Calculated properties

intermetallic MgAl$_{4}$ [P-1], (010) facet, 18.8 Å film by PBEsol => mean NN distance 2.802 Å, separation of the film's two opposite outermost atomic planes 17.76 Å, min. internuclear distance 2.696 Å
GeSi3 [Amm2], neutral Ge-on-Si antisite (next to 4 Si), under +0.75% of biaxial strain in the (11-20) plane, 32-atom cell, Si-rich by PET-MAD-S 1.6 (machine-learned potential) => ΔE$_{f}$ -0.08 eV
MgHg$_{2}$STe$_{2}$ [P3m1], (11-20) facet, 6.7 Å film by PBEsol => ionisation energy 5.35 eV
BiScSe$_{2}$Te [R3m], 2D sheet, 3 layers by MACE-MPA-0+D3(BJ) (machine-learned potential) => cleavage energy 0.50 J/m²
W3Au [Fm-3m] by PBE (remark: doubtful: the cell and its end members may not have kept one structure) => ΔE$_{mix}$ vs. Im-3m W and Im-3m Au 549.9 meV per atom
magnesium phosphide (Mg$_{3}$P$_{2}$) [Pn-3m], (111) facet, 10.4 Å film by r2SCAN => mean NN distance 2.530 Å, separation of the film's two opposite outermost atomic planes 7.931 Å, min. internuclear distance 2.445 Å
hafnium zirconium titanium oxide (Hf$_{2}$ZrTiO$_{8}$) [Pm], neutral vacant O site (next to 1 Hf and 2 Zr), 24-atom cell, from the pure elements by PBEsol => ΔE$_{f}$ 5.91 eV
calcium germanide (CaGe) [Cmcm], (001) facet, 7.9 Å film by LDA => work function Φ 3.75 eV
CdHgSTe [R3m] by PBEsol => formation energy -0.27 eV per atom
indium gallium aluminum arsenide (In$_{2}$GaAl$_{2}$As$_{5}$) [Cm], (010) facet, 6.2 Å film by HSE06@PBE => theoretical band gap 0.95 eV
orthorhombic Sr2Si [Pnma], (010) surface, 5.2 Å film by PBE => work function Φ 2.19 eV
Mg$_{2}$Cd$_{2}$Zn$_{2}$SO$_{5}$ [Cm] by PBE+D3(BJ) => formation energy -1.53 eV per atom
gallium sulfide (GaS), Pb replacing Ga in a sheet, 1 in 18 by PBE => largest local magnetic moment (spin contribution) 0.136 μ_B
lutetium osmium boride (LuOs$_{3}$B$_{2}$) [P6/mmm] by r2SCAN => unit-cell edge length a 5.490 Å, c-axis length 3.012 Å; vs experiment: a = 5.457, c = 3.052 Å (hexagonal CeCo3B2 type)
C [Fd-3m], (111) surface, 8.2 Å film, hydrogen-capped by r2SCAN (remark: doubtful: it includes the strain energy of another functional's geometry) => surface formation energy with respect to the bulk and H$_{2}$ molecules -0.945 J/m²
Cr2In [I4/mmm], (100) surface, 9.0 Å film by r2SCAN+rVV10 (remark: doubtful: it includes the strain energy of another functional's geometry) => surface formation energy 2.15 J/m²
Cd2SeSO8 [Pm] by LDA => formation energy -1.26 eV per atom
hcp Cu [P6$_{3}$/mmc], (10-11) facet, 7.9 Å film by PBEsol => work function Φ 4.73 eV; vs experiment: Cu (Fm-3m): work function 4.6 eV (approximate value)
tantalum niobium vanadium nitride (Ta$_{4}$NbVN$_{6}$) [P-6] by r2SCAN => density 11.86 g/cc, mean NN distance 2.068 Å, unit-cell edge length a 5.173 Å, c-axis length 5.749 Å, average distance d$_{avg}$ from V to the 6 nearest atoms 2.127 Å, average distance d$_{avg}$ from Nb to the 6 nearest atoms 2.160 Å
ZnCdMn4S8 [F-43m] by PW91 => theoretical band gap 0.00 eV
ZrTiGe2Si2 [C2] by PBE (remark: doubtful: it includes the strain energy of another functional's geometry) => formation energy -0.47 eV per atom
wurtzite GaP [P6$_{3}$mc] by PBEsol => theoretical smallest valence-to-conduction band gap at the same k-point 1.294 eV; vs experiment: GaP (P63mc): band gap 2.19 eV (nanostructure, film, 10 K, photoluminescence excitation)
tantalum chromium silicide (Ta$_{2}$CrSi$_{6}$) [C222], (001) facet, 19.4 Å film by PBEsol (remark: doubtful) => work function Φ 3.92 eV
gallium aluminum phosphide (Ga$_{4}$AlP$_{5}$) [Imm2] by PBE => V/N 20.8 A^3/atom